DFT results

Ta₂CN in Cm was studied in DFT (PBEsol), where its cell volume per atom equals 10.9 Å³/atom. rutile germania in P4₂/mnm ((001) plane strained biaxially by +0.5%) was studied in PET-OMAD-S (machine-learned potential), where its cell volume per atom equals 9.5 Å³/atom. When unstrained GeO2 (P42/mnm) is measured, the volume is 9.23 Å³/atom (diffraction).